Simulation summary

RuB (space group No. 187) by DFT-HSE06 → volume 9.9 Å³ per atom
SrScAg2Ga2 (space group P-3m1) by optB86b-vdW → volume 21.8 Å³ per atom
Ga₂Al₄P₅As (space group No. 8), +3% equibiaxial strain in (001) by GFN1-xTB (tight binding) → volume 22.6 Å³ per atom
Hf2TiPd2Ni2Sb4 (space group Pm), at 8 GPa by PET-OMat-S (machine-learned potential) → volume 18.2 Å³ per atom
Ta₇Cu₆ (space group No. 166) by N12 → volume 14.8 Å³ per atom
HgPb₃S₂SeTe (space group No. 107) by DFT-r2SCAN → volume 29.0 Å³ per atom
Cr3Ge (space group Fm-3m), +0.5% biaxial strain in the (111) plane by PET-OMat-S (machine-learned potential) → volume 12.9 Å³ per atom
Sr₃Tl (space group No. 123) by HSE12s → volume 45.5 Å³ per atom
HfZr2N (space group Immm), -1.5% biaxial strain in the (001) plane by PET-OMat-S (machine-learned potential) → volume 17.7 Å³ per atom
In2GaSe2S (space group P3m1) by SevenNet-l3i5+D3(BJ) (machine-learned potential) → volume 26.9 Å³ per atom
Zr3GeO8 (space group I-42m), at 4.5 GPa by rigid-ion Morse (force field) → volume 10.9 Å³ per atom [experimental value: Zr3GeO8 (I-42m) at ambient pressure: volume 10.91 Å³/atom (diffraction)]
HfTi₃O₈ (space group No. 8), +2% equibiaxial strain in (100) by PET-OMat-S+D3(BJ) (machine-learned potential) → volume 12.3 Å³ per atom
WC-type ZrTe, under uniaxial strain of -3% in the [11̄00] direction by PET-MAD-S 1.6 (machine-learned potential) → volume 24.1 Å³ per atom [experimental value: unstrained ZrTe (P-6m2): volume 23.63 Å³/atom (diffraction)]
TiAlO₃ (space group No. 148), +1.5% equibiaxial strain in (0001) by DFT-r2SCAN → volume 9.7 Å³ per atom
NbRh (space group No. 123) by PET-MAD-S 1.6 (machine-learned potential) → volume 15.7 Å³ per atom [experimental value: volume 15.38 Å³/atom (diffraction)]
YSc₂GaN₄ (space group No. 1), Cm-ordered, unlike-pair fraction 46% by DFT-r2SCAN → volume 11.9 Å³ per atom